| Crystal | Space group | Case | Method | Result | experiment |
|---|---|---|---|---|---|
| C$_{16}$H$_{6}$S$_{6}$ | C2/c, No. 15 | at 0.5 GPa | PET-MAD-S 1.6+D3(BJ) (machine-learned potential) | mean atomic volume 12.2 Å3/atom | C16H6S6 (C2/c) at ambient pressure: volume 12.73 Å³/atom (160 K, diffraction) |
| AuW$_{2}$ | C2/m, No. 12 | - | HISS | calculated E$_{g}$ 0.00 eV | - |
| zircon-type ScVO4 | I41/amd | -2.4% uniaxial strain along [001] | DFT (PBEsol) | optical transition energy (median) 6.387 eV; elastic strain energy 5.710 meV atom⁻¹; uniaxial stress (+ tensile, − compressive) -6.516 GPa | - |
| Co$_{2}$BaGe | P6$_{3}$/mmc, No. 194 | - | DFT (r2SCAN) | density ρ 6.281 g/cm³; avg. NN distance r$_{NN}$ 2.570 angstrom; lattice constant a 4.180 angstrom; c 11.46 angstrom; ⟨d⟩ from the Co site to its 6 NNs 2.426 angstrom | - |